Simulation summary

Calculations on orthorhombic CoAg2Cu (#25) (-3% biaxial strain in the (001) plane) with PBEsol yield an average DOS within approximately ±0.2 eV of the Fermi level of 0.890 states/eV per atom, a degree of spin polarisation around EF of -63.12 %, a maximum spin magnetic moment on a single atom of 1.608 μB, an elastic strain energy of 16.06 meV/atom and a mean in-plane stress σ∥ (positive = tensile) of -6.254 GPa.

With HSE06, we obtain for a 2D sheet of BiSbTe3 (remark: doubtful) a calculated Eg (direct) of 1.475 eV.

With PBEsol, we obtain for tetragonal LaLuAl2O6 (#121) (+2.4% biaxial strain in the (100) plane) a conduction-band effective mass of 0.73 m0.

Calculations on beta-silicon nitride (started as P63/m) with PET-OMat-S+D3(BJ) (machine-learned potential) yield a ΔHf of -1.28 eV atom⁻¹. As measured, it has a formation enthalpy of -828 kJ/mol, or -1.226 eV/atom (powder, 298.15 K, fluorine combustion calorimetry).

With PET-OMat-S (machine-learned potential), we obtain for monoclinic Nb2TiMoO8 (#8) (remark: not the ground state) a mean atomic volume of 14.0 A^3/atom.

Calculations on tetragonal NiPtAg2Cu4 (#123) (+2.4% biaxial strain in the (001) plane) with PBEsol yield a mean atomic volume of 13.2 A^3/atom.

With PBE, we obtain for orthorhombic YSc3InN5 (#44) a directional harmonic mean hole mass ⟨1/mh*⟩⁻¹ of 0.453 m0.

Calculations on trigonal ordered Ge0.75Si0.25 (#156) (+4.5% shear strain between [0001] and [11-20]) with Tersoff (force field) (remark: without LO-TO splitting) yield a highest Γ-point phonon frequency of 435 cm-1.

Calculations on tetragonal ordered InAs0.5P0.5 (#115) (-2.4% biaxial strain in the (001) plane) with PBEsol (remark: without LO-TO splitting) yield a highest Γ-point phonon frequency of 307 cm-1.

Calculations on Dy4Mn2Ga5 (P2/m) with PBE yield a ΔHf of -0.35 eV atom⁻¹.

Calculations on HfTa2Nb2N5 (I4mm) with PBEsol yield a mean atomic volume of 10.7 A^3/atom.

With LDA, we obtain for orthorhombic GaB5As6 (#25) a mean atomic volume of 14.5 A^3/atom.

With PBEsol, we obtain for tetragonal CaMnBi2 (#129) a lattice constant a of 4.447 Å, a lattice parameter c of 10.53 Å, a mass density of 8.179 g cm⁻³, an average nearest-neighbour interatomic distance of 3.003 Å, a shortest Mn–X distance (X in the first shell) of 2.777 Å and a longest Mn–neighbour distance in the first coordination sphere of 2.777 Å. In the lab, CaMnBi2 (P4/nmm) shows a = 4.498, c = 11.069 Å (295 K, neutron powder diffraction).

Calculations on rhombohedral BiFeAl2O6 (#146) with HSE06 (remark: not the ground state) yield a calculated E_gap of 2.67 eV.

Calculations on trigonal BaSrCaMgGe2O8 (#156) with PBE (remark: doubtful) yield a directional harmonic mean hole mass ⟨1/mh*⟩⁻¹ of 1.732 m0.

Calculations on tetragonal Rb3CrF6 (#139) with RPBE (remark: doubtful) yield a conduction-band effective mass of 1.85 m0.